First-principles data

* MgRh4Ge6 (I-42m): r2SCAN volume 17 A^3/atom
* AgCa2CuF8 (#2): r2SCAN volume 13 A^3/atom
* In6PdSr (#123): r2SCAN volume 26 A^3/atom
* La6PtIn2 (P-62m): r2SCAN volume 32 A^3/atom
* ordered HfNiSn0.5Ge0.5 (#6): r2SCAN volume 18 A^3/atom
* AuK2 (#140): r2SCAN volume 40 A^3/atom
* C6H3CsN2O6 (#2): r2SCAN+rVV10 volume 11 A^3/atom [lab value: volume = 12.15 Å³/atom (291 K, diffraction)]
* MgO20P4V4 (#1): r2SCAN+U volume 12 A^3/atom
* Ge4MgMn2O12 (#5): r2SCAN+U volume 12 A^3/atom
* α-Ce(SO4)2·4H2O: r2SCAN+rVV10 volume 10 A^3/atom
* BaGaSn (#187): r2SCAN volume 32 A^3/atom
* Li2MgSnS4 (I-4): r2SCAN volume 22 A^3/atom
* La6S5Se (#12): r2SCAN+rVV10 volume 26 A^3/atom
* F6K3Rh (#12): r2SCAN volume 17 A^3/atom
* DyLiSe2 (#166): r2SCAN volume 23 A^3/atom
* AuGe4Sr2Zn3 (#115): r2SCAN volume 20 A^3/atom
* MgV2O6 (P21): r2SCAN volume 11 A^3/atom [lab value: MgV2O6 (C2/m): volume = 11.28 Å³/atom (diffraction)]
* Cu8In3Sn (#156): r2SCAN volume 15 A^3/atom
* O9PuV3 (#15): r2SCAN+U volume 19 A^3/atom
* PtSTe (#12): r2SCAN+rVV10 volume 22 A^3/atom
* CuPbYb (#194): r2SCAN volume 23 A^3/atom
* Sr2ZnBiAs (P21/m): r2SCAN+rVV10 volume 32 A^3/atom
* Pt2SiSnSr (#129): r2SCAN volume 20 A^3/atom
* NpB12H12 (P1): r2SCAN volume 9 A^3/atom